Within G₀W₀@r2SCAN, cubic Sc2O3 (Ia-3) (on the r2SCAN structure) is found to have a calculated band gap of 6.50 eV. When Sc2O3 (Ia-3) is measured, the band gap is 6.3 eV (bixbyite).
Within vdW-DF2, strontium boride (SrB$_{6}$) (Pm$\bar{3}$m) is found to have a cell volume per atom of 10.7 Å³/atom.
Within RPBE, cerium hexaboride (CeB$_{6}$) (Pm$\bar{3}$m) is found to have a Ce spin moment of 0.79 μB. When CeB6 (Pm-3m) is measured, the ordered moment is 0.7 μB (CaB6 type, for Ce, 1.3 K).
Within HSEsol, iron(II) aluminate spinel is found to have an effective isotropic shear modulus μ of 87.3 GPa, an isotropic Young's modulus of 231 GPa, a Poisson coefficient ν in the isotropic approximation of 0.323, a c$_{11}$ of 285 GPa, a c$_{12}$ of 183 GPa and a c$_{13}$ of 183 GPa. In experiments on FeAl2O4 (Fd-3m), the shear modulus is 83.95 GPa (spinel, 298 K, Hill average from single-crystal constants, ultrasonic pulse), the Poisson's ratio is 0.324 (spinel, 298 K, Hill average from single-crystal constants, ultrasonic pulse), the C11 is 266 GPa (hercynite, spinel, single crystal, 298 K) and the C12 is 182.5 GPa (hercynite, spinel, single crystal, 298 K).
Cs$_{2}$MgGe$_{3}$Se$_{8}$ (P2$_{1}$2$_{1}$2$_{1}$) was studied in PBE+D3, where its cell volume per atom equals 30.5 Å³/atom. As measured, it has a volume of 30.95 Å³/atom (293 K, diffraction).
DyCuGe (P6$_{3}$mc) was studied in vdW-DF-cx, where its cell volume per atom equals 18.2 Å³/atom.
Ba$_{2}$B$_{10}$O$_{17}$ (P$\bar{1}$) was studied in HSEsol (remark: it relaxed far from the starting structure), where its cell volume per atom equals 10.6 Å³/atom. Experiment gives it a volume of 10.64 Å³/atom (296 K, diffraction).
Ca$_{4}$Al$_{6}$WO$_{16}$ (I$\bar{4}$3m) was studied in HSEsol, where its effective isotropic shear modulus μ equals 36.9 GPa, its isotropic Young's modulus equals 97.6 GPa, its Poisson coefficient ν in the isotropic approximation equals 0.323, its c$_{11}$ equals 117 GPa, its c$_{12}$ equals 78.9 GPa and its c$_{13}$ equals 78.9 GPa.
Within BLYP, CeMoO$_{4}$Cl (Pc) is found to have a lattice parameter along the a axis of 9.857 Å, a cell length b of 6.044 Å, a unit cell dimension c of 7.978 Å and a β of 90.03 °.
Within r2SCAN+D3, chalcostibite copper antimony disulphide (Pnma) (remark: of the electrons alone, at long wavelengths) is found to have a refractive index (RI) of 3.51 and a linear birefringence of 0.181.
euclase (BeAlSiO$_{4}$(OH)) was studied in r2SCANh, where its optical dielectric constant equals 2.69.
Within rev-vdW-DF2, rhombohedral gallium trifluoride is found to have a heat of formation of -2.68 eV atom⁻¹. When it is measured, the formation enthalpy is -1163 kJ/mol (298 K).
Within RPBE, Ti2SnC MAX phase (P63/mmc) is found to have a c$_{33}$ of 241 GPa, a c$_{44}$ of 86.9 GPa and a c$_{66}$ of 85.2 GPa.
Within hybrid DFT (HSE06), calcite-type VBO3 (R-3c) is found to have a heat of formation of -2.68 eV atom⁻¹.
BaMn2As2 (I4/mmm) was studied in HSEsol, where its heat of formation equals -1.01 eV atom⁻¹.
Within hybrid DFT (HSE06), B19 TiPd is found to have a net spin moment of 0.65 Bohr magnetons per atom.